DFT results

PET-OMat-S (machine-learned potential) predicts that TaCoAl2 [P4/mmm] (remark: without LO-TO splitting) has a top optical phonon of 385 cm-1.
In the lab, FeB4 (Pnnm) at ambient pressure shows a volume of 7.28 Å³/atom (diffraction). PBE predicts that orthorhombic FeB4 (pressure: 7.5 GPa) has a volume of 7.0 Å³/atom.
r²SCAN predicts that CsY2CAs [P4mm] has a computed band gap of 0.54 eV.
LDA gives CdSnO2 [Imma] a computed smallest direct gap of 1.019 eV.
Experiment gives TaN (P63/mmc) a volume of 9.89 Å³/atom (diffraction). PBEsol predicts that TaN [P63/mmc] has a volume of 10.6 Å³/atom.
PBEsol predicts that NbSn2 [Fddd] (-1.2% strain applied along the [001] axis) has a longest distance from Nb to its first shell of neighbours of 2.940 Å and a mean transverse strain of 0.310 %.
PBEsol predicts that monoclinic GaAlO3 has a mean electron mass of 0.32 m_e.
PBE predicts that GeSi4C5 [Cm] (at 12 GPa) has a volume of 10.3 Å³/atom.
r²SCAN predicts that OsAl2 [I4/mmm] (+0.8% biaxial strain parallel to (001)) has a computed smallest direct gap of 1.401 eV.
PBEsol gives HfRu [Pm-3m] (on the lattice of HfCo) (remark: doubtful) an elastic constant C12 of 203.3 GPa and a Poisson's ratio (Hill average) of 0.314.
HSE06@PBE predicts that a sheet of SnS (on the lattice of PbS) has an electron affinity of 3.07 eV.
r²SCAN gives Ni8Ge3Si [Pmm2] (-0.75% strain applied along the [010] axis) a longest distance from Ge to its first shell of neighbours of 2.629 Å and a mean transverse strain of 0.164 %.
r²SCAN predicts that FePtPdNi [Pmmm] has a density of states within about 0.2 eV of the Fermi level of 0.625 states/eV per atom, a mean Fermi velocity of 3.827 10⁵ m/s, a spin polarisation near the Fermi level of -59.20 % and a largest spin moment on one atom of 3.450 μB.
When NbO2 (I41/a) is measured, the volume is 11.72 Å³/atom (diffraction). LDA gives NbO2 [Pa-3] a volume of 10.4 Å³/atom.
In experiments on Al (Fm-3m), the longitudinal speed of sound is 6.4 km/s (plate (bulk) velocity), the transverse speed of sound is 3.12 km/s (by resonant ultrasound spectroscopy, on an annealed polycrystal) and the Debye temperature is 428 K (low-temperature value). EAM (force field) gives Al a longitudinal speed of sound in a polycrystal of 6.359 km/s, a transverse speed of sound in a polycrystal of 3.085 km/s and an elastic Debye temperature of 404.5 K.
PBE+D3(BJ) predicts that MgZnO2 [C2/m] (remark: doubtful: it includes the strain energy of another functional's geometry) has an energy of formation of -2.08 eV/atom.
Experimentally, SrCeO3 (Pnma) has a formation enthalpy of -1687 kJ/mol (298.15 K, solution calorimetry in HCl + KI). SCAN predicts that SrCeO3 [P3m1] (remark: doubtful: it includes the strain energy of another functional's geometry) has an energy of formation of -3.45 eV/atom.
r²SCAN predicts that a sheet of TaO2 has a density of states within about 0.2 eV of the Fermi level of 0.845 states/eV per atom.
PBE predicts that BaCdPF [P4/nmm] (remark: without LO-TO splitting) has a top optical phonon of 280 cm-1.
mBJ predicts that Ti5SiN8 [F-43m] (+2% biaxial strain parallel to (001)) has a mean electron mass of 0.45 m_e.
MACE-MPA-0 (machine-learned potential) gives RuRhAl2 [P4/mmm] a volume of 13.6 Å³/atom.
In experiments on Mo0.25W0.75S2 (alloy, P63/mmc), the band gap is 2.27 eV (1 layer, 300 K, scanning tunnelling spectroscopy). revTPSS gives W3MoS8 [Imm2] (-2% strain applied along the [100] axis) a computed smallest direct gap of 1.466 eV.
PBE+U gives CsCdFeF6 [Imma] a volume of 18.3 Å³/atom.
PBEsol gives Sb3GaAs4 [P3m1] (pressure: 3 GPa) a change in volume of -7.287 %.